Crystal, Space group, System, Theory, Remark, Result, measured
PtTe, P42/mmc, -, r2SCAN, without LO-TO splitting, highest phonon wavenumber at q = 0 (without LO–TO splitting) 216 1/cm, "PtTe (R-3m): highest zone-centre phonon 185.1 cm⁻¹ (film, Raman)"
Ca6Bi3Br2Cl, P31m, -, PET-OMAD-S (machine-learned potential), -, shear modulus (VRH average) 6.77 GPa; VRH Young's modulus 18.71 GPa; C11 40.83 GPa; C12 17.55 GPa; C13 18.91 GPa; C33 44.84 GPa, -
BaAg4PSb, R3m, -, PBEsol, -, volume 22.0 Å³ per atom, -
copper gallium oxide, R3m, -, LDA, doubtful: it includes the strain energy of another functional's geometry, E_f -1.25 eV/atom, -
Li2ZrWO6, R3, -, PET-OMat-S+D3(BJ) (machine-learned potential), -, bulk modulus B0 123 GPa, -
Fe2Pt2PdNi, Cm, -, EAM (force field), -, volume 12.8 Å³ per atom, -
lead(II) chloride, -, atomically thin sheet, PBE, -, E_vac − E_VBM 7.36 eV, -
AlB3N4, Pmm2, -, PBE+D3(BJ), -, electron effective mass 0.68 mₑ, -